Calculated properties

crystal; space group; case; functional; remark; result; expt.
Mo2Se3Te; P3m1; -; GW (G0W0@PBE); doubtful; theoretical electronic band gap 0.96 eV; Mo2Se3Te (alloy, P63/mmc): optical gap 1.42 eV (1 layer, photoluminescence peak)
ordered Zr₀.₅Ti₀.₅S₂; P3̄m1, No. 164; -; PBE+D3(BJ); -; V/N 19.9 Å³/atom; -
Ba₂CsAsBr₂; P6̄m2, No. 187; (0001) biaxial strain, ε∥ = +1.5%, ε⊥ = 0; HSE; -; theoretical electronic band gap 1.50 eV; -
AuPd; R3̄m, No. 166; under biaxial strain of -0.5% in the (0001) plane; PET-OMAD-S (machine-learned potential); -; "elastic strain energy 0.614 meV atom⁻¹; mean biaxial stress (tension positive) -1.269 GPa"; -
SnPbI₄; R3̄m, No. 166; under biaxial strain of +0.5% in the (0001) plane; rev-vdW-DF2; -; "a-axis lattice constant 4.549 Å; c-axis length 42.06 Å; ρ 5.509 g cm⁻³; mean nearest-neighbour distance 3.230 Å; shortest bond length from Sn to its first coordination sphere 3.212 Å; longest Sn bond length in the first coordination shell 3.212 Å"; -
cubic double perovskite NbYBa₂O₆; -; under biaxial strain of -1% in the (111) plane; GGA-PBEsol; -; static dielectric constant ε0 74.5; unstrained NbYBa2O6 (Fm-3m): static permittivity 29 (ceramic, 300 K, at 4.9 GHz)
AlGa₂As₃; P3m1, No. 156; uniaxial strain ε = +2% along [112̄0]; GFN1-xTB (tight binding); -; "elastic strain energy 2.005 meV atom⁻¹; uniaxial stress (+ tensile, − compressive) 1.382 GPa"; -
ordered PdSe₀.₅Te₀.₅; P6̄m2, No. 187; under biaxial strain of -1% in the (0001) plane; GGA-PBE; -; perpendicular strain ε⊥ along the (0001) normal 1.123 %; -
PtSn₂S₅Se; P3m1, No. 156; -; HSE06@PBE; -; theoretical direct gap Eg,dir 2.013 eV; -
PrLaNi5Ga; Cmcm; -; GGA-PBE; -; "a-axis lattice constant 4.075 Å; lattice constant b 15.60 Å; c-axis length 8.696 Å"; -
MoTaS₄; Cm, No. 8; under biaxial strain of -1.5% in the (100) plane; PW91; -; theoretical electronic band gap 0.00 eV; -
SnGe₂Se₂Te; P3m1, No. 156; uniaxial strain ε = +0.75% along [112̄0]; GGA-PBE; -; ⟨ε⊥⟩ -0.249 %; -
NiCdO₂; R3̄m, No. 166; -; DFT-LDA; -; net magnetic moment μ 0.49 Bohr magnetons per atom; -
ordered Ba₀.₅Sr₀.₅HfO₃; Amm2, No. 38; -; MACE-MPA-0 (machine-learned potential); -; V/N 14.5 Å³/atom; -
LiCo2GaO4; C2/m; +3% biaxial strain in the (001) plane; r²SCAN; doubtful: the gap is so narrow that the bands may be crossed or inverted; theoretical electronic band gap 0.03 eV; -
ordered Ge₀.₄Si₀.₆C; P3m1, No. 156; (0001) biaxial strain, ε∥ = +3%, ε⊥ = 0; GGA-PBE; -; "mean nearest-neighbour distance 1.944 Å; shortest bond length from Ge to its first coordination sphere 1.995 Å; longest Ge bond length in the first coordination shell 2.024 Å"; -
MoCo2B4; Immm; +3% biaxial strain in the (010) plane; PET-MAD-S 1.6 (machine-learned potential); -; V/N 8.4 Å³/atom; unstrained MoCo2B4 (Immm): volume 8.34 Å³/atom (diffraction)
TiHgO₂Cl₂; Pmm2, No. 25; -; MS2; doubtful: it includes the strain energy of another functional's geometry; E_f -1.65 eV/atom; -
LuCdKH₆; P3m1, No. 156; -; GGA-PBEsol; without LO-TO splitting; highest phonon wavenumber at q = 0 (without LO–TO splitting) 1434 cm⁻¹; -
Mn₂SiO₄; Fd3̄m, No. 227; in the unit cell of Co₂SiO₄; GGA-PBEsol; doubtful; "density of states within about 0.4 eV of the Fermi energy 0.413 states/eV per atom; spin polarization P close to the Fermi level 51.67 %"; -
ordered Ba₀.₅Ca₀.₅MnBi₂; P4mm, No. 99; under biaxial strain of -1% in the (100) plane; GGA-PBEsol; not the ground state; theoretical electronic band gap 0.00 eV; -
SnGe5Se2Te4; Cm; -2% uniaxial strain along [001]; PET-OMat-S (machine-learned potential); -; "elastic strain energy 2.545 meV atom⁻¹; uniaxial stress (+ tensile, − compressive) -1.552 GPa"; -
PbCl2-type BaI₂; -; under biaxial strain of +1.5% in the (001) plane; MACE-MPA-0 (machine-learned potential); -; V/N 45.1 Å³/atom; unstrained BaI2 (Pnma): volume 42.18 Å³/atom (diffraction)
In₃Y; Pm3̄m, No. 221; in the unit cell of YTl₃; r²SCAN; doubtful; average Fermi velocity 7.159 10⁵ m/s; -